Calculated properties

Crystal, Space group, System, Method, Calculated bandgap [eV], expt.
GeSi2O6, #21, -, PBE0, 7.3, -
boron phosphide, #194, "sheet, layer count 2", DFT (LDA), 0.3, "bulk BP (zinc blende, F-43m): band gap 2.0 eV"
Ge2TeSe, #160, "(11-20) surface, 6.1 Å thick film", DFT-PBEsol, 0.5, -
rock-salt strontium oxide, #225, "(001) surface, 10.3 Å thick film", HSE06@PBE, 3.8, bulk SrO (Fm-3m): band gap 5.77 eV
BaPbAlTaO6, F-43m, -, GW (G0W0@PBE), 4.5, -
LiSbO2, #99, "sheet, layer count 3", rVV10, 1.0, -
Cs2YAgF6, #225, "(110) surface, 13.3 Å thick film", HSE06+D3(BJ), 4.5, -
L10 AuCu, P4/mmm, "(110) surface, 4.0 Å film", WC, 0.0, -
beta-germanium nitride, #176, "(0001) surface, 4.6 Å thick film", HSE06@PBE, 1.5, -
lanthanum yttrium oxide, #155, "(10-10) surface, 3.5 Å thick film", r2SCAN+D3(BJ)-ATM, 3.7, -
InAlN2, #31, "(100) surface, 6.6 Å thick film", HSE06@PBE, 2.4, "Al0.5In0.5N (alloy, wurtzite, P63mc): optical gap 2.56 eV (film, sputtered on sapphire, degenerate n-type 10^20-10^21 cm-3, Burstein-Moss shifted)"
rock-salt magnesium selenide, #225, "(001) surface, 13.6 Å thick film", HSE06@PBE, 2.7, "bulk MgSe (zinc blende, F-43m): band gap 4.05 eV (300 K)"
HfPtSi, #62, "(010) surface, 7.7 Å thick film", DFT-PBEsol, 0.0, -
delafossite PdCoO2, R-3m, "(10-10) surface, 5.8 Å film", PW91, 0.0, "bulk PdCoO2 (R-3m): band gap 0 eV (a metal, no gap)"
ZnCd3Te4, P-43m, -, DFT-PBEsol, 0.8, -
Li2AgPb, F-43m, -, DFT-PBE, 0.0, -